Simulation summary

Calculations on Zr4NiCu3 in #123 with HSE06 yield a calculated bandgap energy of 0.00 eV.
With DD-RSH-CAM, we obtain for Rb2Zn2OSe2 in C2/m a calculated bandgap energy of 4.05 eV.
Calculations on In5P2As3 in #160 with PBE0+SOC yield a calculated bandgap energy of 1.15 eV. In the lab, In5P2As3 (alloy, F-43m) shows a band gap of 0.79 eV (film, 77 K, photoluminescence).
Calculations on Pb2MgN6C6O6 in R-3 (on the lattice of Ba2MgN6C6O6) with BLYP yield a calculated bandgap energy of 3.68 eV.